Simulation summary

ZrW2Mo (space group P2/m) / MACE-MPA-0 (machine-learned potential) / volume per atom 17.3 A^3/atom
Li2W2O7 (lithium ditungstate) (space group P-1) / GGA-PBEsol / calculated energy gap 3.54 eV [expt.: optical gap = 4.03 eV (powder, absorption onset in UV-Vis diffuse reflectance)]
YSc3InN5 (space group Cm) / GGA-PBEsol / shortest In nearest-neighbour distance 2.259 Å / maximum distance from In to its first-shell neighbors 2.380 Å
Sn5S2Se3 (space group C2/m) / MACE-MPA-0 (machine-learned potential) / volume per atom 26.7 A^3/atom
HfZrSiO6 (space group P3m1) / r²SCAN / electron effective mass 1.56 m_e
Li2Co3F8 (space group R-3m), at 2 GPa / LDA+U / largest local magnetic moment (spin contribution) 2.696 Bohr magnetons
In2AlGaSSe3 (space group P3m1), -1.6% uniaxial strain along [1-100] / LDA / harmonic mean of the directional hole effective masses 0.224 m_e
Zr2GeSiS2 (space group P-4m2), -0.8% biaxial strain in the (001) plane / PET-OMat-S (machine-learned potential) (remark: without LO-TO splitting) / highest Γ-point phonon frequency 311 cm⁻¹
Ta2O5 (tantalum pentoxide) (space group Pmm2), +2.25% shear strain between [001] and [100] / r²SCAN / calculated energy gap 2.47 eV [expt.: unstrained Ta2O5 (Amm2): band gap = 4.0 eV (powder, diffuse reflectance)]
Ba3SrSn2O8 (space group Amm2) / rSCAN (remark: doubtful: it includes the strain energy of another functional's geometry) / E_form -2.59 eV atom⁻¹
FeO (space group Fm-3m), -1% biaxial strain in the (001) plane / GGA-PBEsol / mass per unit volume 6.282 g cm⁻³ / mean NN distance 2.103 Å / shortest O nearest-neighbour distance 2.103 Å / maximum distance from O to its first-shell neighbors 2.147 Å / out-of-plane strain normal to (001) 1.045 % [expt.: unstrained FeO (cubic, Fm-3m): density = 5700 kg/m³ (298 K)]
PbSi5N8 (space group R-3m) / GGA-PBE (remark: doubtful) / total (electronic + ionic) dielectric constant 16.9